DFT results

formula  space group  case  functional  volume per atom [Å^3/atom]  measured
metacinnabar (HgS)  -  -  WC  25.1  volume 25.05 Å³/atom (diffraction)
Ir2CuZn  P4mm  +0.75% uniaxial strain along [100]  LDA  13.0  -
LaPtGe2Sn  I4mm  -  AM05  21.7  -
CsNaLiTaS4  I-4  at 2 GPa  r²SCAN+D3(BJ)+SOC  25.4  -
Sn1 Ta3  Pm-3n  -  PET-OMat-S (machine-learned potential)  18.8  volume 18.36 Å³/atom (diffraction)
C4 Si3 Ti1  P-4m2  16 GPa  GFN1-xTB (tight binding)  10.5  -
Ag2 Be1 S4 Sn1  I-4  -  r2SCAN  21.2  -
Cd1 Cu4 O5  I-4m2  -  PBEsol  11.9  -
Ca2VAsO7  Cm  +0.5% uniaxial strain along [100]  PBEsol  14.5  -
F6 Pd1 Pt1  R-3  under uniaxial strain of -0.5% in the [0001] direction  r2SCAN  13.3  unstrained F6 Pd1 Pt1 (R-3): volume 13.11 Å³/atom (diffraction)
Ga1 Sc1 Se2 Te1  Imm2  -  PET-OMAD-S (machine-learned potential)  25.1  -
MgHg2SeTe2  P3m1  -  PBEsol  32.2  -